According to DFT (PBEsol), NaScBi2As2 (space group Pmm2) has an atomic volume of 25.1 A^3/atom.

At the DFT (PBEsol) level, NiCo₃Si₄ (space group R3, #146) (remark: doubtful: it includes the strain energy of another functional's geometry) shows an enthalpy of formation of -0.67 eV per atom.

At the DFT (PBEsol) level, Co (space group Fm-3m) shows an atomic volume of 10.4 A^3/atom. In the lab, it shows a volume of 11.17 Å³/atom (diffraction).

At the r2SCAN+SOC level, rock-salt GeS (remark: doubtful: the gap is so narrow that the bands may be crossed or inverted) shows a calculated Eg (direct) of 0.060 eV. Experimentally, GeS (Pnma) has a smallest direct gap of 1.6 eV (single crystal, room-temperature absorption).

At the PBE+D3 level, Al2PSb (space group R3m) (at 0.5 GPa) shows an atomic volume of 24.6 A^3/atom.

At the DFT (r2SCAN) level, TaNbRu5Co (space group Immm) shows an electronic DOS in a window of about ±0.2 eV centered on the Fermi energy of 1.058 states/eV per atom.

According to DFT (PBEsol), umangite (Cu₃Se₂) (+0.75% biaxial strain in the (001) plane) has a (001) out-of-plane strain of -0.933 %.

At the DFT (PBE) level, GeC (space group Cm) shows an a-axis length of 10.94 Å, a cell length b of 3.237 Å, a unit-cell parameter c of 8.105 Å, a crystallographic density Dx of 5.627 g/cm³, an average nearest-neighbor distance of 1.870 Å and a conventional unit cell angle β of 119.5 °.

At the MACE-MPA-0 (machine-learned potential) level, TaIrO₄ (space group P2₁/c, #14) (remark: without LO-TO splitting) shows a highest phonon wavenumber at q = 0 (without LO–TO splitting) of 678 cm⁻¹.

According to DFT (PBEsol), In₄P₂AsSb (space group Cm, #8) has a crystallographic density Dx of 5.276 g/cm³, an average nearest-neighbor distance of 2.592 Å, an a-axis length of 14.30 Å, a cell length b of 4.304 Å, a unit-cell parameter c of 7.454 Å and a conventional unit cell angle β of 100.0 °.

At the r2SCAN+D3(BJ) level, CdMg4SSe4 (space group Imm2) (remark: without LO-TO splitting) shows a highest phonon wavenumber at q = 0 (without LO–TO splitting) of 355 cm⁻¹.

At the PET-MAD-S 1.6 (machine-learned potential) level, Ca₂SbF (space group R3̄m, #166) shows an elastic stiffness c11 of 27.66 GPa, an elastic stiffness c12 of 61.74 GPa, an elastic stiffness c13 of 16.74 GPa, an elastic stiffness c33 of 59.81 GPa and an elastic stiffness c44 of 19.99 GPa.

At the PBE+U level, TbGdNi2B8 (space group I4/mmm) shows an a-axis length of 7.560 Å and a unit-cell parameter c of 8.543 Å.

At the MACE-MPA-0 (machine-learned potential) level, W₂Nb₂GeSi₇ (space group Pm, #6) shows an atomic volume of 14.2 A^3/atom.

At the optB88-vdW level, Ag₂PbGeSe₄ (space group Ama2, #40) shows a calculated band gap of 0.87 eV.

According to Tersoff (force field), 6H-SiC (+0.5% biaxial strain in the (0001) plane) has a strain-induced change in total energy of 0.900 meV atom⁻¹ and an average in-plane stress (tensile positive) of 2.931 GPa.